Simulation summary

| Compound | Space group | System | Functional | Remark | Result | experimental value |
|---|---|---|---|---|---|---|
| tetragonal Li-Cu-In compound LiCuIn₄(110) | No. 140 | - | RPBE | relaxed again to a volume 9% larger than its try's | adsorption energy of atomic oxygen at the GGA-RPBE level -0.27 eV; E_ads of CO (RPBE) -0.28 eV; RPBE-calculated ΔE_ads(O) − ΔE_ads(CO) 0.02 eV | - |
| 6H-SiC | P63mc | N on Si's site | r²SCAN, against HSE06's band edges | - | donor depth below Ec 1.07 eV; EA − EV 2.36 eV | - |
| orthorhombic LaGaO₃ (lanthanum gallium oxide) | No. 74 | - | DFT-HSE06 | - | computed electronic band gap 5.2 eV | LaGaO3 (Pnma): band gap = 4.4 eV |
| orthorhombic Pd₃Te₂ (palladium telluride) | No. 63 | (130) surface plane, slab: large | RPBE | - | E_ads of OOH (RPBE) 4.44 eV | - |
| triclinic NaCa₄Ti₄NbSi₅O₂₅ | No. 1 | - | r²SCAN+U | - | computed Eg (with SOC) 3.54 eV | - |
| monoclinic BiSe₂ (bismuth selenide) | No. 12 | (311) surface plane | r²SCAN+D4 | - | surface energy γ 0.4 J m⁻² | - |
| tetragonal MgZnSe₂ (magnesium zinc selenide) | No. 115 | Ge_Se defect | the study of a defect (r²SCAN+rVV10, against HSE06's band edges) | - | defect formation energy at mid-gap under the most favorable growth conditions 2.82 eV | - |
| cubic AgCdSb (silver cadmium antimonide) | No. 216 | - | DFT-HSE06 | - | computed electronic band gap 0.0 eV | - |
| hexagonal Zr-Ir compound Zr₅Ir₃ | No. 193 | - | DFT-r2SCAN | - | net magnetization 0.0 Bohr magnetons per atom | - |
| rhombohedral YInTe₂ (yttrium indium telluride) | No. 160 | - | r²SCAN+rVV10 | - | atomic volume 34 Å³ per atom | - |
| orthorhombic Ba-Cu-Ga compound BaCuGa₃ | No. 63 | - | r²SCAN+rVV10 | - | elongation of the equilibrium crystal shape 1.02; flatness of the crystal's equilibrium form 1.02; largest {hkl} Wulff area fraction 30 %; weighted surface energy of the Wulff shape 0.923 J m⁻²; formation energy E_f of 5 nm NPs -0.250 eV atom⁻¹; Wulff crystal sphericity 0.95 | - |
| monoclinic Hg₂As₃Br | No. 15 | - | r²SCAN+rVV10 | - | net magnetization 0.0 Bohr magnetons per atom | - |
| orthorhombic RbGe₃As₃ | No. 62 | - | DFT-r2SCAN | - | r2SCAN-calculated ε_inf 9.02 | - |
| orthorhombic V₃Si₂O₈ | No. 64 | - | DFT-r2SCAN | - | crystal density 4.30 g/cm3; formation energy ΔEcp relative to the most competing phases 15 meV/atom; E_coh 6.30 eV atom⁻¹ | - |
| triclinic Ag₁₆Hg₈Ge₇RuS₃₂ | No. 1 | - | DFT-r2SCAN | - | heat of formation -0.3 eV atom⁻¹ | - |
| Cu16CoIn7O32 | P1 | - | r²SCAN+U | - | bulk modulus 168 GPa | - |